Calculated properties

With r²SCAN, we obtain for Mo₄ZrHfO₁₆ in C2 ((001) plane strained biaxially by +1%, remaining dimensions unchanged) a calculated VBM–CBM gap of 3.25 eV.
With HSE06, we obtain for In2S3 in Cc (-4.5% uniaxial strain along [010]) a longest S–neighbour distance in the first coordination sphere of 2.740 Å and a ⟨ε_⊥⟩ of 2.025 %.
With HSE12s, we obtain for AlNiCoSi₂ in P2/c a calculated VBM–CBM gap of 0.00 eV.
Calculations on wurtzite CdSe in P63mc (-2.4% uniaxial strain along [1-100]) with HSE06 yield a calculated minimum direct energy gap of 1.467 eV, a m_h* (harmonic average over directions) of 0.313 m₀, a strain energy E_s of 2.365 meV per atom and a uniaxial stress (+ tensile, − compressive) of -1.054 GPa. Experiment gives unstrained CdSe (P63mc) a hole mass of 0.6 m_e. Experiment gives unstrained CdSe (hexagonal, P63mc) a band gap of 1.7 eV.
With LAK, we obtain for Ge2H6O2S in Cmcm (remark: doubtful: it includes the strain energy of another functional's geometry) a formation energy per atom of -0.21 eV atom⁻¹.
With r²SCAN, we obtain for LaSiO in R3̄m a formation energy per atom of -2.34 eV atom⁻¹.
Calculations on Co₃Ru₂Si₁₀ in R3̄m (at p = 10 GPa) with r²SCAN yield a ΔV/V of -4.566 %.
Calculations on indium bismuthide (InBi) in P4/nmm (+1% [110] uniaxial strain) with GGA-PBEsol yield a mean atomic volume of 29.2 Å3/atom. In the lab, unstrained InBi (P4/nmm) shows a volume of 29.88 Å³/atom (diffraction).
Calculations on In₂AuSrGe in I4mm with HSE06 yield a calculated VBM–CBM gap of 0.00 eV.
With GGA-PBEsol, we obtain for Ga₃InFe₂Se₈ in C2 (FM spin arrangement) a unit cell dimension a of 7.794 Å, a cell length b of 11.16 Å, a unit-cell edge length c of 7.799 Å, a crystallographic density D_x of 5.228 g cm⁻³, an average nearest-neighbor distance of 2.421 Å and a ∠(a, c) of the conventional cell of 90.00 °.
Calculations on PbHOBr in P6₃mc with GGA-PBEsol yield an effective mass of electrons of 0.43 m₀.
Calculations on Al₇Ni in I4/mmm with GGA-PBEsol (remark: doubtful) yield an average DOS within approximately ±0.2 eV of the Fermi level of 0.323 states/eV per atom.